DFT results

NiLa2Sb2 [P6_3/mmc]; r2SCAN meta-GGA; mean atomic volume 28 Å^3/atom
SnCu3 [P6_3/mmc]; r2SCAN meta-GGA; mean atomic volume 14 Å^3/atom; vs expt.: SnCu3 (Cmcm): volume 14.27 Å³/atom (293 K, diffraction)
Zn3N4Se [Pmn2_1]; r2SCAN meta-GGA; total magnetic moment per atom 0.0 μB/atom
LaPdSb2 [P4/nmm], compare: mixture; RPBE; DFT-RPBE band gap energy Eg 0.00 eV
ZrY2O5 [Cmc2_1]; the study of doping limits (r2SCAN, against HSE06's band edges); n-type doping limit below the conduction band minimum 1.13 eV; p-type dopability limit above the valence band edge 2.23 eV
TlLaLi [P-62m], (11-20) facet; r2SCAN meta-GGA; r2SCAN energy change on adsorption of CH4 without dissociation -0.17 eV
chalcopyrite AlAgS2; r2SCAN meta-GGA; crystallographic density Dx 3.89 g/cm³; cohesive energy Ec 4.01 eV/atom; vs expt.: density 3.93 g/cm³ (chalcopyrite, 298 K)
La(CN2)F [Cmcm]; r2SCAN+rVV10; total magnetic moment per atom 0.0 μB/atom
AlZr5Sb3 [P6_3/mcm], (10-10) facet; r2SCAN meta-GGA; work function φ 4.1 eV
PtS2 [R-3m]; HSE06+D3; total magnetic moment per atom 0.0 μB/atom
InNaSi2O6 clinopyroxene; DD-r2SCANH with spin-orbit coupling; Eg^dir − Eg (DD-r2SCANH) 0.14 eV
Heusler AlZrPd2 [Fm-3m], (2 1 1) facet; r2SCAN meta-GGA; work function φ 3.9 eV
PtNb3Ta4 [P4/mmm]; r2SCAN meta-GGA; bulk modulus B 210 GPa
Au3Sm3Sb4 [I-43d]; r2SCANh; crystallographic density Dx 10.21 g/cm³; E_hull (compound itself excluded from the hull) -61 meV per atom
Te2SeO7 [Pmn21]; HSE06+D3; theoretical smallest direct gap 4.74 eV; crystallographic density Dx 4.94 g/cm³; E_hull (compound itself excluded from the hull) 26 meV per atom; vs expt.: density 4.82 g/cm³ (directly measured density, not X-ray)
Ta2Se [P4/nmm], (0 0 1) facet, slab: large; RPBE; RPBE adsorption energy of O 1.45 eV
zircon-type VYO4; r2SCAN+U; mean atomic volume 13 Å^3/atom; vs expt.: volume 13.28 Å³/atom (diffraction)
Ta3Mg5N8 [R-3m], (01-12) facet; r2SCAN meta-GGA; r2SCAN energy change on adsorption of H2 without dissociation -0.07 eV
ScLuO3 [Ibca], (1 1 1) facet; r2SCAN+rVV10; ionization potential (semilocal DFT) 6.20 eV; semi-local DFT electron affinity (EA) 1.87 eV
AlN [F-43m]; r2SCAN+rVV10 (remark: no self-trapped carrier was found); stabilisation energy of the self-trapped hole relative to the delocalised hole 0.00 eV
Co4Mn3Si [R-3m]; r2SCAN meta-GGA; crystallographic density Dx 7.96 g/cm³; E_hull (compound itself excluded from the hull) 36 meV per atom; cohesive energy Ec 4.46 eV/atom; DOS(EF) 0.54 per eV per atom
Zn11Rh18B8 [P4/mbm]; r2SCAN meta-GGA; total magnetic moment per atom 0.0 μB/atom
Li2CdSnSe4 [I-42m]; r2SCAN+rVV10; theoretical smallest direct gap 1.66 eV; vs expt.: Li2CdSnSe4 (Pna21): band gap 2.2 eV (powder, diffuse reflectance)
BeGeSb2 [I-42d], interstitial S; the study of a defect (r2SCAN+rVV10, against HSE06's band edges); defect formation enthalpy at mid-gap EF under the growth conditions most favourable to the defect 3.53 eV; interstitial formation energy at mid-gap (elemental reference) 1.05 eV
InAlBi2 [I-42d], (102) surface; r2SCAN+rVV10; surface energy σ 0.5 J m-2
Y20CoSi11 [Amm2]; r2SCAN meta-GGA; crystallographic density Dx 4.51 g/cm³; E_hull (compound itself excluded from the hull) 21 meV per atom; cohesive energy Ec 5.03 eV/atom; DOS(EF) 0.46 per eV per atom
rock-salt ZrC [Fm-3m], (100) surface, slab: large; RPBE; RPBE adsorption energy of O -0.06 eV; DFT-RPBE OH adsorption energy 0.15 eV; RPBE adsorption energy difference ΔE_O − ΔE_OH -0.21 eV
Cs2GeTe4 [Pnma], (1 0 1) facet; r2SCAN meta-GGA; r2SCAN energy change on adsorption of CH4 without dissociation -0.10 eV
OsV6Si [Pm-3]; r2SCAN meta-GGA; crystallographic density Dx 8.28 g/cm³; E_hull (compound itself excluded from the hull) 28 meV per atom; cohesive energy Ec 5.54 eV/atom; DOS(EF) 0.72 per eV per atom
La2Ba2Se5 [Cmce], neutral Ba vacancy (VBa); r2SCAN meta-GGA; vacancy-induced change in total magnetic moment 0.00 Bohr magnetons
In2BiSe4I [Pnma]; HSE06 hybrid DFT; theoretical bandgap energy 2.1 eV
CdSiAsP [I2_12_12_1]; r2SCAN+rVV10; interband spacing to the next-higher band at the electron band edge 0.42 eV; closest approach in energy of the top valence band to the next lower band around the VBM 0.17 eV; minimum eigenvalue of the hole effective-mass tensor 0.27 m₀; largest principal effective mass of holes 0.53 m₀; abs(Ev↑ − Ev↓) 0.00 eV; VB1–VB2 splitting at the VBM 0.22 eV